According to DFT-PBEsol, beta-SnF₂ (remark: without LO-TO splitting) has a highest phonon wavenumber at q = 0 (without LO–TO splitting) of 414 cm^-1.
At the DFT (LDA) level, wurtzite LiF (remark: without LO-TO splitting) shows a highest phonon wavenumber at q = 0 (without LO–TO splitting) of 556 cm^-1. When LiF (Fm-3m) is measured, the highest zone-centre phonon is 305.2 cm⁻¹.
At the rev-vdW-DF2 level, BN (Fmm2) (-1.2% biaxial strain in the (010) plane) (remark: without LO-TO splitting) shows a highest phonon wavenumber at q = 0 (without LO–TO splitting) of 1409 cm^-1. Experiment gives unstrained BN (hexagonal, AA' stacking, P63/mmc) a highest zone-centre phonon of 1366 cm⁻¹ (Raman spectroscopy).
According to DFT (r2SCAN), AgLiF₂ (R3̄m) (-3% uniaxial strain along [1-100]) (remark: without LO-TO splitting) has a highest phonon wavenumber at q = 0 (without LO–TO splitting) of 491 cm^-1.
According to DFT-PBE, hcp Cu (P63/mmc) (remark: without LO-TO splitting) has a highest phonon wavenumber at q = 0 (without LO–TO splitting) of 245 cm^-1.
According to DFT-PBE, GaInP₂ (P3m1) (remark: without LO-TO splitting) has a highest phonon wavenumber at q = 0 (without LO–TO splitting) of 339 cm^-1. As measured, GaInP2 (alloy, F-43m) has a highest zone-centre phonon of 372 cm⁻¹ (infrared transmission).
According to DFT-PBEsol, Na2Au2TeSe (P4mm) (remark: without LO-TO splitting) has a highest phonon wavenumber at q = 0 (without LO–TO splitting) of 170 cm^-1.
According to revPBE, Be (P6₃/mmc) (remark: without LO-TO splitting) has a highest phonon wavenumber at q = 0 (without LO–TO splitting) of 678 cm^-1.